Simulation summary

Within r2SCAN+rVV10, a (110) slab of KGaTe$_{2}$ (I$\bar{4}$2d) is found to have a surface energy of 0.32 J/m².
Within r²SCAN, Zr$_{2}$Zn$_{2}$Al (Cmmm) is found to have a net magnetic moment of 0.00 μB per atom.
Within r2SCAN+rVV10, the (112) surface of C22F14 (C2/m) is found to have a surface energy of 0.11 J/m².
Within r²SCAN, alpha-Ga$_{2}$O$_{3}$ is found to have a calculated gap's slope with the logarithm of the volume of -11.14 eV, a gap's slope with pressure of 47.6 meV per GPa and a calculated least direct gap's slope with the logarithm of the volume of -11.81 eV.
A (01$\bar{1}$1) slab of Sc$_{3}$ZnGa$_{2}$ (P$\bar{3}$m1) was studied in r²SCAN, where its work function equals 3.79 eV.
LiNb6Cl19 (Pmma) was studied in r2SCAN+rVV10, where its bulk modulus equals 24 GPa.
Cs$_{2}$AgAlF$_{6}$ (R$\bar{3}$m) was studied in HSE06, where its calculated band gap equals 5.51 eV.
Within r2SCAN+rVV10, stannite Cu$_{2}$ZnSiTe$_{4}$ is found to have a calculated band gap of 0.50 eV. When it is measured, the band gap is 1.47 eV (tetragonal).
A (010) slab of Ca$_{2}$BiMnO$_{6}$ (P2$_{1}$/c) was studied in r²SCAN (remark: perhaps lowered by a distortion), where its surface energy equals 0.70 J/m².
Within r2SCAN+rVV10, Y2PdSn (P21/m) is found to have a calculated band gap of 0.00 eV.
Within HSE06, ZnGa$_{2}$GeN$_{4}$ (I$\bar{4}$2m) is found to have a calculated band gap of 3.04 eV. In the lab, ZnGa2GeN4 (alloy, P63mc) shows a band gap of 3.02 eV.
Within HSE06, β-Co$_{2}$SiO$_{4}$ is found to have a volume of 9.9 Å³ per atom. Measurements on it find a volume of 9.87 Å³/atom (diffraction).